First-principles data

| Formula | Symmetry | System | expt. | Functional | Calculated direct band gap [eV] |
|---|---|---|---|---|---|
| 2H-gallium phosphide | - | (10-10) biaxial strain, ε = -1% | GaP (P63mc): band gap 2.19 eV (nanostructure, film, 10 K, photoluminescence excitation) | HSE06@PBE | 2.062 |
| In2AlP2Sb | Imm2 | - | - | PBE0@PBE | 1.598 |